SnBr2I2 (space group C2/c, No. 15), at 4.5 GPa by HSE06+D3(BJ) (remark: without LO-TO splitting) => maximum zone-center phonon frequency (no LO-TO splitting) 280 cm-1
VTi2B6 (space group P6/mmm, No. 191) by DFT (PBEsol) => atomic volume 8.1 Å³ per atom
AlGa3In2P6 (space group P-4m2, No. 115) by GFN1-xTB (tight binding) => elastic stiffness constant C44 44.30 GPa, Poisson's ratio (Hill) 0.295, Vickers hardness predicted by an empirical model 5.183 GPa, vL (polycrystal) 5.522 km/s, transverse acoustic velocity vT in polycrystalline form 2.978 km/s, ΘD (elastic) 346.5 K
Al2SrO4 (space group Pnma, No. 62) by rMS-RPBEl (remark: doubtful: it includes the strain energy of another functional's geometry) => formation energy from the elements -2.73 eV/atom; vs lab value: Al2SrO4 (P21): formation enthalpy = -2325 kJ/mol (298 K, Barin's thermochemical tables)
SnCu2Ag (space group Ama2, No. 40) by r2SCAN meta-GGA => atomic volume 15.8 Å³ per atom
Sr2ZnTe2F2 (space group P-4m2), +3.6% biaxial strain in the (100) plane by DFT (PBEsol) => ΔE vs. the undeformed cell 17.80 meV/atom, average in-plane stress (tensile positive) 3.234 GPa
PtSbTe (space group Pmn21, No. 31) by N12 => DOS near EF (about ±0.2 eV) 0.511 states/eV per atom
InHf2N (space group R-3m, No. 166) by MACE-MPA-0 (machine-learned potential) => incompressibility 140 GPa
LaCsO2 (space group R3m, No. 160) by PET-MAD-S 1.6 (machine-learned potential) => elastic stiffness constant C11 143.6 GPa, elastic stiffness constant C12 53.98 GPa, elastic stiffness constant C13 25.00 GPa, elastic stiffness constant C33 109.9 GPa, elastic stiffness constant C44 -10.90 GPa
Ni3Sn-type InNi3, +1.5% isotropic strain within the (11-20) plane by WC => total magnetic moment per atom 0.12 Bohr magnetons per atom
In2Pd4YCa (space group P-6m2, No. 187) by DFT (PBEsol) => room-temperature resistivity 13.4 μΩ cm
BaSeWO6 (space group P3, No. 143) by r2SCAN meta-GGA => ΘD (elastic) 231.5 K
SrZnO2 (space group Cmcm), on the lattice of BaZnO2 by r2SCAN meta-GGA => average nearest-neighbor distance 2.192 Å, mean distance between the strontium site and the 6 closest atoms 2.722 Å
Fe5Hf (space group F-43m, No. 216), at 5 GPa by HISS => computed band-gap energy 0.00 eV
HfTlRbF6 (space group P312, No. 149) by r2SCAN meta-GGA => effective mass of electrons 1.23 m0
Pt3Ir5 (space group P4/mmm, No. 123), lattice parameters set to Ir5Rh3 values by r2SCAN meta-GGA => average nearest-neighbor distance 2.669 Å, mean distance between the platinum site and the 12 closest atoms 2.724 Å
HgLiN (space group R3m, No. 160) by DFT (PBEsol) => formation energy from the elements -0.29 eV/atom
Sr4Ba3O7 (space group Immm, No. 71), uniaxially strained by -3.6% along [001] by r2SCAN meta-GGA => lowest zone-centre optic mode frequency (negative when imaginary) 48.99 cm-1, mean electronic dielectric constant ε∞ 3.716, n_avg (long-wavelength limit, mean over directions) 1.928
Y4Si2N (space group I4/mmm, No. 139) by DFT (PBEsol) => lowest zone-centre optic mode frequency (negative when imaginary) 97.26 cm-1
ScMnNiPt (space group F-43m), on the lattice of ScMnRhPt by HSE06 hybrid DFT => computed band-gap energy 0.00 eV
Rh3Cu (space group P4/mmm, No. 123) by HSE06 hybrid DFT (remark: doubtful: it includes the strain energy of another functional's geometry) => formation energy from the elements 0.05 eV/atom
WRh (space group P4/nmm), on the lattice of WAg by HSE06 hybrid DFT => computed band-gap energy 0.00 eV; vs lab value: unstrained WRh (phase not stated): band gap = 0 eV (a metal, no gap)
GaNi2Pd (space group P4/mmm, No. 123), lattice parameters set to PdNi2Al values by r²SCAN+rVV10 => DOS near EF (about ±0.2 eV) 0.599 states/eV per atom, mean carrier speed at the Fermi energy 3.186 10⁵ m/s, spin polarization ratio near the Fermi energy -64.73 %, largest on-site spin moment 0.471 Bohr magnetons
WZr3Si2 (space group Fmm2, No. 42) by HSE06 hybrid DFT (remark: without LO-TO splitting) => maximum zone-center phonon frequency (no LO-TO splitting) 394 cm-1